ZrGeO4 (I41/a), at 5 GPa by rigid-ion Morse (force field) (remark: without LO-TO splitting) → ω$_{max}$(Γ) 925 cm^-1; vs lab value: ZrGeO4 (I41/a) at ambient pressure: highest zone-centre phonon = 802 cm⁻¹ (powder, Raman spectroscopy)
TlF (thallium fluoride) (P4/nmm), P = 1 GPa by vdW-DF3-opt2 (remark: without LO-TO splitting) → ω$_{max}$(Γ) 209 cm^-1